compound, space group, system, lab value, method, result
Sb2ScAlO6, R3m, +1.5% shear strain between [1-100] and [0001], -, hybrid DFT (HSE06), calculated E_g^dir 4.465 eV
BeMgSe2, I-42d, -, -, mBJ, calculated E_g^dir 3.861 eV
CdSO4, Pmn2_1, on the lattice of MgSO4, -, hybrid DFT (HSE06), calculated E_g^dir 6.008 eV
InAl4P5, R3m, +1% biaxial strain in the (0001) plane, -, BLYP+D3(BJ), calculated E_g^dir 1.976 eV
Ba2OTe, P4/nmm, +3% shear strain between [001] and [100], "unstrained Ba2OTe (P4/nmm): band gap 2.93 eV (single crystal, optical absorption edge)", DFT (r2SCAN), calculated E_g^dir 2.191 eV
Na4AuIBrCl, P2/m, "+1.6% uniaxial strain along [001], other dimensions held", -, hybrid DFT (HSE06), calculated E_g^dir 2.865 eV
3R-MoSe2, R3m, +0.5% uniaxial strain along [1-100], unstrained MoSe2 (P63/mmc): smallest direct gap 1.54 eV (spectroscopic ellipsometry), HSE06+D3, calculated E_g^dir 1.989 eV; ΔE vs. the undeformed cell 0.257 meV per atom; uniaxial stress (tension positive) 0.894 GPa
LuScV2O8, I-4m2, -, -, HISS, calculated E_g^dir 5.206 eV; orientationally averaged effective hole mass (harmonic average) 4.229 m_e; Hill-averaged shear modulus G_H 59.43 GPa; Hill-averaged Young's modulus 158.8 GPa; C11 281.5 GPa; C12 69.47 GPa